crystal	space group	system	method	remark	result	experimental value
Fe3GaPb2	P6/mmm	-	LDA	-	density of states within about 0.4 eV of the Fermi energy 0.709 states/eV per atom; maximum local spin moment 1.994 Bohr magnetons	-
BiScLuTe	P1	-	optPBE-vdW	-	density of states within about 0.4 eV of the Fermi energy 0.589 states/eV per atom; energy relative to the composition-weighted average of Sc2BiTe and Lu2BiTe in their R-3m forms -0.484 meV atom⁻¹	-
MnCo	Pm-3m	-	r2SCAN	-	density of states within about 0.4 eV of the Fermi energy 0.744 states/eV per atom; spin polarization near the Fermi level 72.14 %; Γ-point frequency of the computational cell's topmost phonon branch 320.5 cm^-1; maximum local spin moment 3.075 Bohr magnetons	-
Al3Fe2Mn	Cmmm	-	HISS	-	density of states within about 0.4 eV of the Fermi energy 0.274 states/eV per atom; maximum local spin moment 3.942 Bohr magnetons	-
InLu3Mg2	P-3m1	-	r2SCAN+D3(BJ)-ATM	-	density of states within about 0.4 eV of the Fermi energy 0.681 states/eV per atom	-
Ni3Ir2Co4	C2/m	-	HSE06	doubtful: the cell isn't fully relaxed	density of states within about 0.4 eV of the Fermi energy 0.368 states/eV per atom; spin polarization near the Fermi level -38.07 %; maximum local spin moment 2.299 Bohr magnetons	-
In2Ga4AsP3BiSb	C2	-	PBEsol	-	density of states within about 0.4 eV of the Fermi energy 0.080 states/eV per atom; Γ-point frequency of the computational cell's topmost phonon branch 323.0 cm^-1; energy relative to the composition-weighted average of In2Ga4AsP3Sb2 and In2Ga4AsP3Bi2 in their C2 forms 2.519 meV atom⁻¹	-
PtPd2Zn	Pmmm	-	r2SCAN	-	density of states within about 0.4 eV of the Fermi energy 0.788 states/eV per atom	-
Ta2HfSc3P6	C2/m	-	AM05	-	density of states within about 0.4 eV of the Fermi energy 0.384 states/eV per atom	-
B1 chromium nitride	-	-	LDA	-	density of states within about 0.4 eV of the Fermi energy 1.075 states/eV per atom; spin polarization near the Fermi level 28.12 %; maximum local spin moment 1.265 Bohr magnetons	ordered moment 2.4 μB (for Cr, in the orthorhombic phase below the Néel point, by neutron diffraction)
Ga2AlBaSi	I4mm	-	LDA	-	density of states within about 0.4 eV of the Fermi energy 0.288 states/eV per atom; Γ-point frequency of the computational cell's topmost phonon branch 364.9 cm^-1	-
MnPt	P4/mmm	+0.8% uniaxial deformation along [001]	rev-vdW-DF2	doubtful: the run may have ended in a false, metastable or unconverged electronic or spin state	density of states within about 0.4 eV of the Fermi energy 0.575 states/eV per atom; maximum local spin moment 3.597 Bohr magnetons	unstrained MnPt (P4/mmm): ordered moment 4.3 μB (for Mn, neutron diffraction)
FeCoS2	P-4m2	-	PBEsol+SOC	-	density of states within about 0.4 eV of the Fermi energy 0.547 states/eV per atom	-
Ni6Zr2HfSc3	C2/m	+2% biaxial strain parallel to (001)	r2SCAN	-	density of states within about 0.4 eV of the Fermi energy 0.785 states/eV per atom; energy relative to the unstrained structure 6.082 meV atom⁻¹; mean in-plane stress σ∥ (positive = tensile) 2.881 GPa	-
Al2In4N5Sb	P3m1	-	PBEsol	doubtful	density of states within about 0.4 eV of the Fermi energy 0.157 states/eV per atom	-
Zn2PdZr	Imm2	-	WC	-	density of states within about 0.4 eV of the Fermi energy 0.425 states/eV per atom	-
3R-niobium disulfide	R3m	-	r2SCAN+D3(BJ)-ATM	-	density of states within about 0.4 eV of the Fermi energy 0.701 states/eV per atom	-
Ir5Ag	P4/mmm	-	PBEsol	-	density of states within about 0.4 eV of the Fermi energy 0.914 states/eV per atom; Γ-point frequency of the computational cell's topmost phonon branch 210.0 cm^-1	-
MoFe3La2C4	C222	-	r2SCAN	-	density of states within about 0.4 eV of the Fermi energy 0.774 states/eV per atom; Γ-point frequency of the computational cell's topmost phonon branch 617.3 cm^-1; energy relative to the composition-weighted average of LaFe2C2 and LaMo2C2 in their I4/mmm forms 73.59 meV atom⁻¹	-
Al6FeMn3	Amm2	-	AM05	-	density of states within about 0.4 eV of the Fermi energy 0.787 states/eV per atom; spin polarization near the Fermi level -58.83 %; maximum local spin moment 1.586 Bohr magnetons	-
Ir4Ru	I4/m	-	HSE06	-	density of states within about 0.4 eV of the Fermi energy 0.696 states/eV per atom; Γ-point frequency of the computational cell's topmost phonon branch 227.7 cm^-1	-
Mo6IrPt	Pm-3	-	HSE06	-	density of states within about 0.4 eV of the Fermi energy 0.800 states/eV per atom	-
WTa2V3C6	P4mm	-	HSE12	-	density of states within about 0.4 eV of the Fermi energy 0.305 states/eV per atom	-
Ag3ScY	Cmcm	-	AM05	-	density of states within about 0.4 eV of the Fermi energy 0.716 states/eV per atom	-
Pt3Ru6NbTa2	C2/m	under 2 GPa pressure	WC	-	density of states within about 0.4 eV of the Fermi energy 0.736 states/eV per atom	-
ordered Ba0.25Sr0.75NiSi	I4mm	-	HSE06	-	density of states within about 0.4 eV of the Fermi energy 0.514 states/eV per atom	-
NbHfSi4C6	Cm	-	LAK	-	density of states within about 0.4 eV of the Fermi energy 0.298 states/eV per atom	-
Ta5WC6	C222	-	MGGAC	-	density of states within about 0.4 eV of the Fermi energy 0.369 states/eV per atom	-
TaTiN2	P321	on the lattice of TaMoN2	r2SCAN	-	density of states within about 0.4 eV of the Fermi energy 0.383 states/eV per atom	-
SnAuPd3Ag	P1	-	r2SCAN	-	density of states within about 0.4 eV of the Fermi energy 0.351 states/eV per atom; Γ-point frequency of the computational cell's topmost phonon branch 177.0 cm^-1	-
In3CdRh2	Fmmm	-	PBEsol	-	density of states within about 0.4 eV of the Fermi energy 0.434 states/eV per atom; G_Hill 48.67 GPa; aggregate Young's modulus Y (VRH) 127.1 GPa; Γ-point frequency of the computational cell's topmost phonon branch 237.9 cm^-1; energy relative to the composition-weighted average of RhIn2 and RhCd2 in their I4/mcm forms -23.31 meV atom⁻¹; Poisson's ratio (Hill) 0.306	-
Al4Au4V3Nb	C2/m	-	r2SCAN	not the ground state	density of states within about 0.4 eV of the Fermi energy 0.535 states/eV per atom; spin polarization near the Fermi level 26.07 %; Γ-point frequency of the computational cell's topmost phonon branch 336.5 cm^-1; maximum local spin moment 2.534 Bohr magnetons; energy relative to the composition-weighted average of NbAuAl and VAuAl in their P63/mmc forms -6.073 meV atom⁻¹	-